First-principles data

With DFT-r2SCAN, we obtain for Sn substituting for Al (next to 3 As and 1 P) in Ga4Al2P5As (P3m1) (1 in 6) a calculated largest energy gap near the Fermi level of 1.516 eV and a calculated ε(lowest unoccupied) − ε(highest occupied) of 0.000 eV. Calculations on a neutral Te vacancy (next to 4 Mg) in orthorhombic ordered Mg0.4Cd0.6Se0.4Te0.6 (Imm2) (30 atoms/cell) with DFT-HSE06 yield a calculated largest energy gap near the Fermi level of 1.252 eV and a calculated ε(lowest unoccupied) − ε(highest occupied) of 1.252 eV. With DFT-HSE06, we obtain for rhombohedral ordered In0.6Ga0.4N (R3m) a calculated largest energy gap near the Fermi level of 1.082 eV and a calculated ε(lowest unoccupied) − ε(highest occupied) of 1.082 eV. With PBEsol+D3, we obtain for S substituting for P (site 4 of 4) in Al6P4AsSb (Pm) (1 in 16) a calculated largest energy gap near the Fermi level of 0.451 eV and a calculated ε(lowest unoccupied) − ε(highest occupied) of 0.000 eV. With HISS, we obtain for a Cd dopant on a W site (6-fold site) in triclinic W2La2O9 (P-1) (on 1 of 4 sublattice sites) a calculated largest energy gap near the Fermi level of 3.139 eV, a calculated ε(lowest unoccupied) − ε(highest occupied) of 3.139 eV, a total spin magnetic moment of the cell of 4 μB and a largest local spin magnetic moment μ_spin of 0.894 μB. With DFT (LDA), we obtain for a Sr dopant on a Rb site in rhombohedral CuK2RbCs2Sb2 (R-3m) (on 1 of 4 sublattice sites) (remark: doubtful: the moment doesn't fit the electron count, so bands are partly filled on this k-mesh) a calculated largest energy gap near the Fermi level of 0.419 eV and a calculated ε(lowest unoccupied) − ε(highest occupied) of 0.000 eV. Calculations on a Cd dopant on a Hg site in triclinic HgCuF5 (P-1) (on 1 of 4 sublattice sites) with MN15 (remark: doubtful) yield a calculated largest energy gap near the Fermi level of 3.551 eV. Calculations on a neutral Ge antisite on the Se site (site 1 of 3) in monoclinic SnGe6Se3Te4 (Cm) (56 atoms/cell) with DFT-HSE06 yield a calculated largest energy gap near the Fermi level of 0.228 eV and a calculated ε(lowest unoccupied) − ε(highest occupied) of 0.000 eV. Calculations on monoclinic AgScTe2 (P2/m) with M06-2X yield a calculated largest energy gap near the Fermi level of 3.191 eV and a calculated ε(lowest unoccupied) − ε(highest occupied) of 3.191 eV. With r2SCAN+rVV10, we obtain for an O dopant on a N site in tetragonal BZrN2Cl (I-4m2) (on 1 of 10 sublattice sites) a calculated largest energy gap near the Fermi level of 2.748 eV and a calculated ε(lowest unoccupied) − ε(highest occupied) of 0.000 eV. Calculations on a Ba dopant on a Rb site in B2 RbH (on 1 of 16 sublattice sites) with DFT-HSE06 yield a calculated largest energy gap near the Fermi level of 3.042 eV and a calculated ε(lowest unoccupied) − ε(highest occupied) of 0.000 eV. In the lab, undoped RbH (Fm-3m) shows a band gap of 4.91 eV (powder, optical transmission). With M06-SX, we obtain for Zr substituting for Sn in ilmenite CdSnO3 (R-3) (12.5% Zr) a calculated largest energy gap near the Fermi level of 3.458 eV and a calculated ε(lowest unoccupied) − ε(highest occupied) of 3.458 eV. When undoped CdSnO3 (ilmenite, R-3) is measured, the band gap is 3.07 eV.